the strontium gallium oxide Sr3Ga4O9 (P-1) was studied in r²SCAN0, where its cell volume per atom equals 14.9 Å^3/atom.
beta′-NiLiPO4 was studied in r²SCAN+U, where its cell volume per atom equals 9.6 Å^3/atom. In experiments on NiLiPO4 (Pnma), the volume is 9.81 Å³/atom (diffraction).